Simulation summary

Formula & Space group & System & experiment & Theory & Remark & Result \\
\hline
orthorhombic intermetallic Mn2FePt3 & Cmmm & on the lattice of Mn2FeNi3 & - & LDA & - & theoretical electronic band gap 0.00 eV \\
monoclinic HfZrO4 (hafnium zirconate) & P21/m & +4.5% shear strain between [100] and [010] & - & PBE & doubtful & hole conductivity effective mass (directional harmonic mean) 1.633 m_0 \\
orthorhombic vanadium niobium sulfide VNbS4 & Cmmm & - & - & PBEsol & - & DOS within ~0.2 eV of EF 0.647 states/eV per atom \\
La4Y2O9 & C2/m & - & - & LDA & - & volume 14.9 Å³ per atom \\
tetragonal barium zirconium titanium oxide Ba2ZrTiO6 & I4/mmm & - & - & r2SCAN & - & formation energy per atom -3.56 eV per atom \\
Ag9InSnBi & P3m1 & - & - & LDA & - & theoretical electronic band gap 0.00 eV \\
orthorhombic AuSbSSe & Amm2 & - & - & PW91 & - & DOS within ~0.2 eV of EF 0.238 states/eV per atom; mean Fermi velocity ⟨vF⟩ 8.076 10⁵ m/s \\
B2 RhAl & Pm-3m & - & a = 2.981 Å (B2), density 8.1 g/cm³ (X-ray) & r2SCAN & - & cell length a 2.978 Å; volumetric mass density 8.170 g/cm3; avg. NN distance rNN 2.579 Å \\
Cu2InAlO4 & P-3m1 & +3.6% uniaxial strain along [1-100], other dimensions held & - & HSE03 & - & theoretical minimum direct band gap 2.792 eV \\
hexagonal close-packed palladium & - & - & Pd (Fm-3m): volume 14.71 Å³/atom (diffraction) & PBE & - & volume 15.4 Å³ per atom \\
o-hafnium(IV) oxide & Pca21 & +0.75% biaxial strain in the (001) plane & - & CHGNet 0.3.0 (machine-learned potential) & - & elastic strain energy 1.232 meV per atom; average of the two in-plane principal stresses (tension taken as positive) 2.206 GPa \\
hexagonal calcium gallium phosphide CaGa2P2 & P63/mmc & at 2 GPa & - & LDA & - & lowest q = 0 optical phonon frequency ν_opt (minus sign if imaginary) 54.86 cm-1 \\
rhombohedral Al2PAs & R3m & at 1.5 GPa & - & HSE06 & - & theoretical electronic band gap 2.07 eV \\
monoclinic ZrTi3Si3Ge & Pm & - & - & r2SCAN+rVV10 & - & DOS within ~0.2 eV of EF 0.260 states/eV per atom \\
hexagonal nickel silicide Ni7Si4 & P-6m2 & +1% biaxial strain in the (0001) plane & - & PBEsol & - & strain perpendicular to the (0001) plane -0.580 % \\
CsCl-type MgRh & Pm-3m & - & volume 14.88 Å³/atom (diffraction) & vdW-DF-C09 & - & volume 14.9 Å³ per atom \\
rhombohedral CdI2 (cadmium diiodide) & R-3m & - & CdI2 (P3m1): volume 35.48 Å³/atom (diffraction) & rVV10 & - & volume 36.5 Å³ per atom \\
cubic SrS (strontium monosulfide) & Fm-3m & on the lattice of SrSe & unstrained SrS (NaCl type, Fm-3m): smallest direct gap 4.83 eV (single crystal, 2 K, direct gap at X point) & HSE03 & - & theoretical minimum direct band gap 3.882 eV \\
orthorhombic lead zirconium tin oxide Pb2ZrSnO6 & Pmm2 & - & - & PBE & - & theoretical electronic band gap 2.23 eV \\
hexagonal WSeTe & P-6m2 & - & - & r2SCAN & doubtful: it includes the strain energy of another functional's geometry & formation energy per atom -0.31 eV per atom \\
tetragonal chromium nickel thallium selenide CrNi3Tl2Se4 & P-4m2 & +1% uniaxial strain along [001] & - & PBE & - & cell length a 3.906 Å; c-axis length 14.24 Å; volumetric mass density 7.280 g/cm3; avg. NN distance rNN 2.581 Å; min. Cr–1NN distance 2.422 Å; first-shell Cr bond distance (max.) 2.762 Å \\
TiVO4 & Cm & - & - & PBE & - & volume 11.9 Å³ per atom \\
β-cobalt monoaluminide & - & - & Young's modulus 294 GPa (B2) & PBEsol & - & DOS within ~0.2 eV of EF 0.425 states/eV per atom; mean Fermi velocity ⟨vF⟩ 3.175 10⁵ m/s; VRH shear modulus G 117.6 GPa; VRH Young's modulus 293.7 GPa; C11 300.9 GPa; C12 142.2 GPa \\
BiAs3Se2Te4 & Imm2 & - & - & SCAN & doubtful: it includes the strain energy of another functional's geometry & formation energy per atom 0.09 eV per atom \\
21R-carborundum & - & +1.5% biaxial strain in the (11-20) plane & unstrained SiC (21R (ccchcch stacking), R3m): a = 3.073, c = 52.78 Å (hexagonal axes); unstrained SiC (4-layer polytype, P63mc): density 3.21 g/cm³ (ceramic, sintered, mixed 4H/6H, powder with 0.6 wt% O) & LDA & - & cell length a 3.098 Å; c-axis length 53.45 Å; volumetric mass density 3.178 g/cm3; avg. NN distance rNN 1.887 Å; min. Si–1NN distance 1.887 Å; first-shell Si bond distance (max.) 1.910 Å \\
tetragonal thallium cadmium tin telluride Tl2CdSnTe4 & I-42m & +1.5% uniaxial strain along [110], other dimensions held & - & MS2 & doubtful & electron band mass 0.20 m_0 \\
trigonal magnesium cadmium zinc selenide MgCd2ZnSe4 & P3m1 & - & - & PBEsol & - & theoretical electronic band gap 0.94 eV \\
SnGeSi4N8 & Pm & +1.5% biaxial strain in the (001) plane & - & PBE & - & electron band mass 0.40 m_0 \\
W2Se3Te & C2/m & - & - & optB88-vdW & - & volume 23.0 Å³ per atom \\
tetragonal indium gallium arsenide In2GaAs3 & I-4m2 & - & - & MACE-MPA-0 (machine-learned potential) & - & VRH shear modulus G 23.02 GPa; VRH Young's modulus 60.49 GPa; C11 91.27 GPa; C12 24.45 GPa; C13 46.20 GPa; C33 71.42 GPa \\
monoclinic scandium copper indium oxide ScCu2InO4 & C2/m & +2% uniaxial strain along [001] & - & PBEsol & - & cell length a 11.54 Å; unit-cell parameter b 3.242 Å; c-axis length 5.783 Å; volumetric mass density 5.465 g/cm3; avg. NN distance rNN 1.900 Å; min. Cu–1NN distance 1.816 Å \\
orthorhombic Pb4Mn4PAs3 & Pmm2 & - & - & r2SCAN & doubtful: it includes the strain energy of another functional's geometry & formation energy per atom -0.12 eV per atom \\